monoclinic Zr$_{2}$InSiN$_{5}$ [C2/c] by PET-MAD, harmonic, on a structure that the potential relaxed and DFT didn't -> lowest Γ-point optical phonon frequency from a machine-learned potential (negative if imaginary) 78 cm⁻¹, highest zone-centre mode wavenumber from an ML force field neglecting LO/TO splitting 917 cm⁻¹, MLIP-predicted frequency of the softest cell-doubling mode (negative for an unstable mode) 47 cm⁻¹, largest imaginary phonon frequency from a machine-learning potential (given as negative, 0 if none) 0 cm⁻¹, highest phonon frequency from a machine-learned interatomic potential 955 cm⁻¹, MLIP-predicted mean phonon wavenumber 414 cm⁻¹
tetragonal SnSrO [P4/nmm] by r2SCAN (remark: the magnetic order is undecided) -> total magnetic moment per atom 0.07 μB per atom
InTiO3 [P-3] by r2SCAN+U -> V/N 13.9 Å^3/atom
rhombohedral Ru$_{3}$Fe$_{2}$Ge [R$\bar{3}$m] by r2SCAN -> K$_{0}$ 219 GPa
orthorhombic OsZr$_{3}$B$_{4}$ [Pmmm] by r2SCAN -> density ρ 8.68 g/cc, E$_{compound}$ − E$_{competing}$ phases 46 meV atom⁻¹, cohesive energy 7.15 eV atom⁻¹, electronic density of states at the Fermi level N(E$_{F}$) 0.19 per eV per atom
monoclinic antimony(III,V) oxide (SbO$_{2}$) [C2] by r2SCAN -> V/N 15.4 Å^3/atom [experiment: SbO2 (Pna21): volume 12.81 Å³/atom (diffraction)]
rhombohedral CaCs$_{4}$I$_{6}$ [R$\bar{3}$c] by r2SCAN -> total magnetic moment per atom 0.00 μB per atom
hexagonal TaFe$_{4}$SrBa$_{3}$RbO$_{13}$ [P6$_{3}$mc] by r2SCAN -> heat of formation -2.48 eV atom⁻¹
triclinic ZrPd$_{2}$CoO$_{6}$ [P$\bar{1}$] by r2SCAN -> density ρ 6.73 g/cc, E$_{compound}$ − E$_{competing}$ phases 101 meV atom⁻¹, cohesive energy 5.16 eV atom⁻¹
orthorhombic magnesium orthoborate (Mg$_{3}$(BO$_{3}$)$_{2}$) [Pnnm] by HSE06 -> computed electronic band gap 7.27 eV
chalcopyrite lithium gallium telluride by DD-RSH-CAM with spin-orbit coupling -> computed energy by which the lowest direct gap exceeds the band gap with the DD-RSH-CAM functional 0.12 eV
SrGaSn5 [R3m] by r2SCAN -> density ρ 5.51 g/cc, E$_{compound}$ − E$_{competing}$ phases 35 meV atom⁻¹, electronic density of states at the Fermi level N(E$_{F}$) 0.11 per eV per atom
cubic potassium fluoride (KF) [F$\bar{4}$3m] by r2SCAN -> heat of formation -2.80 eV atom⁻¹ [experiment: KF (rock-salt, Fm-3m): formation enthalpy -134.46 kcal/mol, or -2.9154 eV/atom]
orthorhombic ScLiGeS$_{4}$ [Cmcm] by G₀W₀@r2SCAN, before the exciton -> computed QP gap E$_{g}$ (G₀W₀, no e–h interaction) 1.31 eV
tetragonal Mn$_{2}$BaO$_{4}$ [I4$_{1}$/a] by r2SCAN (remark: not an altermagnet) -> degree of spin polarisation of a current flowing in the best direction 0.00 %, max. AM spin splitting 0.00 eV, mean altermagnetic band splitting 0.000 eV
rhombohedral Ga$_{7}$B$_{3}$ [R$\bar{3}$] by r2SCAN -> V/N 16.3 Å^3/atom